Computed values

scheelite-type BaWO4 (I41/a), Cu substituting for W, 12.5% Cu / DFT-PBEsol / total spin magnetic moment of the cell: 5 Bohr magnetons / largest local magnetic moment (spin contribution): 1.139 Bohr magnetons
D019 Fe3Ge (P63/mmc) / DFT-HSE06 / total spin magnetic moment of the cell: 48.42 Bohr magnetons / largest local magnetic moment (spin contribution): 2.854 Bohr magnetons; vs observed: ordered moment = 2 μB (hexagonal kagome, Mn3Sn type, for Fe)
Cd2Zn2Se3Te (C2, no. 5), Bi-on-Te substitution (BiTe), 1 out of 4 / r²SCAN+rVV10 (remark: doubtful) / total spin magnetic moment of the cell: 0.333 Bohr magnetons / largest local magnetic moment (spin contribution): 0.089 Bohr magnetons
ScMnAsO (P4/nmm), neutral O vacancy, 32-atom cell / DFT-HSE06 (remark: doubtful) / total spin magnetic moment of the cell: 35.3 Bohr magnetons